Simulation summary

1. AlBN2 [R3m]: DFT (PBEsol) volume 8.2 Å³/atom
2. ScAlPAs [R3m], (11-20) biaxial strain, ε = -0.5%: DFT (PBEsol) volume 23.9 Å³/atom
3. ordered Hf0.2Zr0.8 [Immm]: PET-MAD-S 1.6 (machine-learned potential) volume 23.1 Å³/atom
4. LiYAuAl [F-43m]: MS-B86bl volume 18.6 Å³/atom
5. TiNbMoCu [F-43m]: AM05 volume 15.1 Å³/atom
6. Ga4NP3 [Pmm2]: DFT (PBEsol) volume 17.6 Å³/atom
7. TiNbPtAl5 [Pmm2]: r²SCAN+rVV10 volume 15.5 Å³/atom
8. NaLi5H4At2 [C222]: r2SCAN meta-GGA volume 16.1 Å³/atom
9. TlSe3Cl [R3m]: SevenNet-l3i5 (machine-learned potential) (remark: doubtful: it relaxed to a cell whose proportions differ from the given one's by over 8%) volume 31.6 Å³/atom
10. ordered In0.5Ga0.5BN2 [I-42m], (110) biaxial strain, ε = +1.6%: DFT (PBEsol) volume 9.4 Å³/atom
11. ordered RbCl0.25Br0.75 [Pm-3m], -2.4% [110] uniaxial strain: BEEF-vdW volume 42.7 Å³/atom
12. γ-FeSi2: r2SCAN meta-GGA volume 12.7 Å³/atom; vs expt.: FeSi2 (P4/mmm): volume 12.88 Å³/atom (diffraction)